DFT results

Task: estimate the DFT (PBEsol) result for FeB (space group Cmcm) (+2.4% biaxial strain in the (001) plane).
Answer: mean density of states in a window of roughly ±0.2 eV centred on E_F 0.768 states/eV per atom, average electron speed at the Fermi level 2.794 10⁵ m/s, spin polarization ratio near the Fermi energy -43.81 %, largest atomic spin magnetic moment 1.368 μ_B, E(ε) − E(0) 9.368 meV per atom and average in-plane normal stress (+ tensile, − compressive) 8.292 GPa
Experiment gives unstrained FeB (Pnma) an ordered moment of 1.1 μB (for Fe, 4 K, magnetisation).

Q: What does OFR2 give for Cs2CdH4 (space group I4/mmm)?
A: The average electron effective mass is 0.36 m₀.

Task: estimate the r2SCAN+SOC result for Ag3Si (space group Cmmm).
Answer: mean density of states in a window of roughly ±0.2 eV centred on E_F 0.312 states/eV per atom

Task: estimate the DFT-LDA result for MnHgSeTe (space group Cm).
Answer: largest atomic spin magnetic moment 4.005 μ_B

Task: estimate the SevenNet-0 (machine-learned potential) result for Pt3Se8 (space group R-3).
Answer: elastic modulus C44 15.48 GPa, VRH Poisson's ratio 0.387, polycrystalline P-wave velocity 2.642 km/s, polycrystalline transverse sound velocity 1.133 km/s and elastic Debye temperature θ_D 137.9 K

Task: estimate the mBEEF result for MgSc2HfO6 (space group R3).
Answer: average electron effective mass 2.89 m₀

Task: estimate the DFT (PBEsol) result for GaPOSe3 (space group P1).
Answer: K_0 22 GPa

Q: What does r2SCAN meta-GGA give for W2Ta (space group Cmcm)?
A: The V/N is 16.5 A^3/atom.

Task: estimate the r2SCAN meta-GGA result for MoAg2Cu (space group I4/mmm).
Answer: lowest q = 0 optical phonon frequency ν_opt (minus sign if imaginary) 128.5 cm⁻¹

Q: What does PET-OMat-S (machine-learned potential) give for BaCaSn (space group P4/nmm) (remark: without LO-TO splitting)?
A: The highest Γ-point phonon frequency is 183 cm⁻¹.

Q: What does r2SCAN meta-GGA give for CsIrS2 (space group P-3m1)?
A: The V/N is 22.8 A^3/atom.

Task: estimate the MACE-MPA-0 (machine-learned potential) result for Y2CuZn (space group P4/mmm).
Answer: lowest q = 0 optical phonon frequency ν_opt (minus sign if imaginary) 87.73 cm⁻¹

Task: estimate the DFT (PBEsol) result for K2BaO2 (space group P-3m1).
Answer: G_H 16.25 GPa, VRH-averaged elastic modulus E 40.52 GPa, elastic modulus C11 77.01 GPa, elastic modulus C12 30.90 GPa and elastic modulus C13 23.16 GPa

Q: What does DFT (PBEsol) give for ordered Zn0.75Hg0.25Sn2 (space group Pm-3m)?
A: The lowest q = 0 optical phonon frequency ν_opt (minus sign if imaginary) is 37.84 cm⁻¹.

Task: estimate the rVV10 result for Y2H2SeS3 (space group Pm).
Answer: V/N 22.2 A^3/atom

Task: estimate the r2SCAN meta-GGA result for Na2PbSb2 (space group Ibam).
Answer: heat of formation -0.24 eV per atom